DFT results

* Na2MgMn2P2F2 [P-3m1]: DFT (r2SCAN) net magnetic moment 0.0 μB per atom
* orthorhombic In4As2S3 [Cmc2_1]: r2SCAN+rVV10 formation energy -0.5 eV per atom
* MoNi4P [Pm]: DFT (r2SCAN) net magnetic moment 0.0 μB per atom
* monoclinic Y4MoFe7Si8 [C2]: DFT (r2SCAN) density 5.58 g/cm³, energy above competing phases 22 meV/atom, cohesive energy 5.17 eV/atom, states at Fermi level 0.31 per eV per atom
* trigonal ZnPdGa2Te5 [P3m1]: r2SCAN+rVV10 density 6.09 g/cm³, energy above competing phases 100 meV/atom, cohesive energy 3.09 eV/atom, states at Fermi level 0.30 per eV per atom
* tetragonal Sr2Ge2Si [I4_122]: DFT (r2SCAN) volume 28 Å³ per atom
* monoclinic Cs2Cd3S6 [C2/c], start: HSE06: G0W0 from HSE06 least direct gap by G0W0 from HSE06 3.64 eV, excess of the least direct gap over the band gap by G0W0 from HSE06 0.01 eV
* monoclinic Ru7C [P2_1]: DFT (r2SCAN) formation energy 0.2 eV per atom
* orthorhombic Co2FeGe [Cmcm]: DFT (r2SCAN) bulk modulus 199 GPa
* rhombohedral La2O3 [R-3m]: DFT (r2SCAN) computed least direct gap 4.62 eV [expt.: La2O3 (C-form, Ia-3): optical gap = 5.6 eV (film, onset of strong absorption, UV absorption edge)]
* (211)-oriented cubic SrPt3Se4 surface [Pm-3n]: r2SCAN+rVV10 work function 4.8 eV
* Li5Sc6Cu6BeGa4Al [P1]: DFT (r2SCAN) density 4.82 g/cm³, energy above competing phases 33 meV/atom, cohesive energy 3.60 eV/atom, states at Fermi level 0.27 per eV per atom
* (10-14)-oriented rhombohedral LuZrCN surface [R3m]: DFT (r2SCAN) surface energy 1.5 J/m²
* orthorhombic FeRu2 [Cmcm]: DFT (r2SCAN) volume 13 Å³ per atom
* monoclinic Sb3Te5 [Cm]: r2SCAN+rVV10 computed band gap 0.0 eV
* tetragonal BeAl2SiP4 [I-4]: hybrid DFT (HSE06) computed band gap 2.0 eV
* Nd2NI3 [P-1]: G0W0 from r2SCAN, before the exciton (remark: 4f levels left out) computed band gap by G0W0, before the exciton 4.27 eV
* orthorhombic B3O3N [Pmc2_1]: hybrid DFT (HSE06) computed band gap 9.0 eV
* In4Ga3P3Se6 [F222]: r2SCAN+rVV10 shear modulus 26 GPa, Young's modulus 66 GPa
* V4Rh [C2/m], (42-1) surface: DFT (r2SCAN) surface energy 3.0 J/m²
* Co2Te3 [R-3]: r2SCAN+rVV10 computed band gap 0.0 eV
* orthorhombic Ba2PdO3 [Immm]: DFT (r2SCAN) volume 18 Å³ per atom [expt.: volume = 17.39 Å³/atom (diffraction)]
* monoclinic Ti2RuO5 [C2/c]: r2SCAN+U formation energy -2.6 eV per atom
* SrCa2BiN3 [P4mm]: DFT (r2SCAN) volume 21 Å³ per atom